DFT results

| Formula | Space group | Case | Theory | Remark | Result | experiment |
|---|---|---|---|---|---|---|
| In1 Nb1 O2 | R3̄m | - | PET-OMAD-S (machine-learned potential) | - | cell volume per atom 14.8 Å³/atom | - |
| Hg1 Mn2 S3 | Imm2 | non-spin-polarized | DFT (r2SCAN) | doubtful: it includes the strain energy of another functional's geometry | total energy relative to the ferromagnetically initialized calculation 2053 meV per Mn atom | - |
| C2 Si1 Zr1 | P3m1 | - | DFT-PBEsol | - | wavenumber of the lowest-lying optical phonon at the Brillouin zone centre (negative if imaginary) -36.18 1/cm | - |
| As1 Br1 Cd2 | P3m1 | - | PBE+D3(BJ) | - | wavenumber of the lowest-lying optical phonon at the Brillouin zone centre (negative if imaginary) 27.37 1/cm | - |
| LaPd2In | P63/mmc | at 2 GPa | DFT-PBEsol | - | cell volume per atom 20.9 Å³/atom | LaPd2In (P63/mmc) at ambient pressure: volume = 21.84 Å³/atom (293 K, diffraction) |
| GeBi2Te4 | - | sheet, +1% biaxial strain in its plane | hybrid DFT (HSE06) | doubtful | ionization potential (IP) 5.58 eV | - |
| hexagonal Rb₃As | - | (0001) plane strained biaxially by -2% | MACE-MPA-0 (machine-learned potential) | - | cell volume per atom 42.5 Å³/atom | - |
| PbAl2S4 | Cccm | +2% biaxial strain in the (001) plane | DFT-PBE | - | electron effective mass 0.57 mₑ | - |